* zeta phase FeZn13: GGA-PBEsol lattice parameter a 10.58 angstrom, unit-cell parameter b 7.418 angstrom, cell length c 5.015 angstrom, crystal density 7.790 g cm⁻³, average nearest-neighbor distance 2.529 angstrom, conventional unit cell angle β 101.1 degrees [experiment: a = 10.862, b = 7.608, c = 5.061 Å (X-ray diffraction, on the paper's own axes), density 7.18 g/cm³ (monoclinic)]
* GeSiO4 (space group F-43m): B3LYP theoretical lowest direct bandgap 6.293 eV